Calculated properties

crystal & symmetry & system & functional & remark & result & observed \\
\hline
orthorhombic SnCdSeCl2 & Cmcm, #63 & - & r²SCAN+rVV10 & - & mean atomic volume 25.8 Å³ per atom & - \\
orthorhombic Cs2Pd3Te4 (cesium palladium telluride) & Fmmm, #69 & - & r2SCAN meta-GGA & - & mean atomic volume 34.5 Å³ per atom & - \\
cubic MgCdCr4O8 (magnesium cadmium chromium oxide) & F-43m, #216 & - & PBEsol+DMFT at 600 K, paramagnetic & - & largest unscreened (instantaneous) local moment along one axis within DMFT 3.06 Bohr magnetons; largest long-lived local moment along one axis in paramagnetic DMFT 2.9 Bohr magnetons; calculated energy gap of the paramagnetic state from dynamical mean-field theory 2.9 eV & - \\
Ca2AlNbO6 & P21/c & - & GGA-PBE & - & magnetic moment 0.00 Bohr magnetons per atom & - \\
Ti2OS & P63/mmc & - & GGA-PBE & - & mass density 4.90 g/cm^3; cohesive energy Ec 6.03 eV per atom; density of states at the Fermi energy 0.24 per eV per atom & - \\
triclinic Ag2LaLuS4 (silver lanthanum lutetium sulfide) & P-1, #2 & - & r2SCAN meta-GGA & - & mean atomic volume 23.6 Å³ per atom & - \\
CsLi2Ba2MgF9 & P63/mmc & - & r2SCAN meta-GGA & - & magnetic moment 0.00 Bohr magnetons per atom & - \\
stannite copper zinc silicon selenide & - & - & r²SCAN+rVV10 & - & formation energy -0.47 eV per atom & - \\
KBiS2 & R-3m & - & GGA-PBE & - & magnetic moment 0.00 Bohr magnetons per atom & - \\
cubic lithium pentaferrite (LiFe5O8) & F-43m, #216 & compare: structure & DFT-LDA & - & calculated LDA band gap 0.00 eV & Li0.5Fe2.5O4 (alloy, spinel): optical gap 2.4 eV (absorption edge, (111) epitaxial film on Al2O3 (0001)) \\
Mn2Pt5O12 & P-1 & - & r²SCAN+U+rVV10 & - & formation energy -0.95 eV per atom & - \\
rhombohedral Fe2Mo3O8 (iron molybdenum oxide) & R3m, #160 & - & r²SCAN+U & - & smaller of the donor d-orbital contribution to the VBM and the acceptor d-orbital contribution to the CBM 63 % & - \\
hexagonal intermetallic Li2Yb3MgSn3 & P-6m2, #187 & - & r2SCAN meta-GGA & - & magnetic moment 0.00 Bohr magnetons per atom & - \\
SrNi2O4Br & P21/m & - & r2SCAN meta-GGA & the magnetic order is undecided & largest site-resolved magnetic moment 0.81 Bohr magnetons; spontaneous magnetization 0.09 T; ferromagnetic stabilization energy relative to the lowest competing magnetic order 0.0 meV per magnetic atom & - \\
monoclinic BeTi2N3 (beryllium titanium nitride) & P2/m, #10 & - & r²SCAN+rVV10 & - & mass density 4.49 g/cm^3; cohesive energy Ec 6.32 eV per atom; density of states at the Fermi energy 0.256 per eV per atom & - \\
MnPdF6 & R-3 & - & GGA-PBE & - & mass density 4.26 g/cm^3; ΔE vs. competing phases -35 meV/atom; cohesive energy Ec 3.71 eV per atom & - \\
tetragonal CdTl2GeTe4 & I-42m, #121 & - & r2SCAN meta-GGA & - & mean atomic volume 32.9 Å³ per atom & volume 31.08 Å³/atom (175 K, diffraction) \\
Mn2(CO3)(SeO3) & Pc & - & r²SCAN+U & - & mass density 4.26 g/cm^3; ΔE vs. competing phases 69 meV/atom & - \\
orthorhombic Co5Mn2O8 (cobalt manganese oxide) & Immm, #71 & - & r²SCAN+U & - & magnetic moment 0.33 Bohr magnetons per atom & - \\
orthorhombic LiMgVO4 (lithium magnesium vanadium oxide) & Cmcm, #63 & - & r²SCAN+U & - & mean atomic volume 10.7 Å³ per atom & volume 10.80 Å³/atom (293 K, diffraction) \\
monoclinic Mn2VReO6 (manganese vanadium rhenium oxide) & P21/c, #14 & - & r2SCAN meta-GGA & - & calculated band-gap energy 0.00 eV & - \\
orthorhombic molybdenum(III) bromide (MoBr3) & Pmmn, #59 & - & r²SCAN+rVV10 & - & largest site-resolved magnetic moment 1.44 Bohr magnetons; spontaneous magnetization 0.21 T & - \\
LiOsO3 & P321 & - & r2SCAN meta-GGA & - & mass density 7.37 g/cm^3; cohesive energy Ec 5.11 eV per atom & - \\
trigonal Li2BaS2 (lithium barium sulfide) & P-3m1, #164 & - & r²SCAN+rVV10 & - & magnetic moment 0.00 Bohr magnetons per atom & - \\
hexagonal Pd6Si2B & P-62m, #189 & - & r2SCAN meta-GGA & - & mean atomic volume 13.2 Å³ per atom & - \\
hexagonal RhSeI & P63mc, #186 & - & rev-vdW-DF2 & - & magnetic moment 0.00 Bohr magnetons per atom & - \\
tetragonal CdLa2O2Se2 & P42/nmc, #137 & - & GGA-PBE & - & calculated band-gap energy 1.97 eV & band gap 3.3 eV (tetragonal, approximate) \\
tetragonal Rb2MnBr5 (rubidium manganese bromide) & P4/mmm, #123 & - & r2SCAN meta-GGA & - & energy difference ΔE = E(AFM) − E(FM) with both states in the same structure -49.6 meV per magnetic atom; change in E_AFM − EFM per 1% volume expansion -1.40 meV per magnetic atom; (V_↑↑ − V_↑↓)/V_↑↓ -0.62 %; ratio of magnetic moment magnitudes, parallel to antiparallel spin order 1.02 & - \\
tetragonal TlAgS (thallium silver sulfide) & P4/nmm, #129 & - & r²SCAN+rVV10 & - & formation energy -0.27 eV per atom & TlAgS (Pnma): formation enthalpy -0.2519 eV/atom (298 K, EMF) \\
trigonal Ta2CN2 & P-3m1, #164 & - & r²SCAN+rVV10 & - & formation energy -0.81 eV per atom & - \\
triclinic Ba2P2PoS5 & P-1, #2 & - & HSE06 hybrid DFT & - & calculated minimum direct band gap 2.33 eV & - \\
tetragonal intermetallic BaMn2Bi2 & I4/mmm, #139 & - & r2SCAN meta-GGA & - & formation energy -0.55 eV per atom & - \\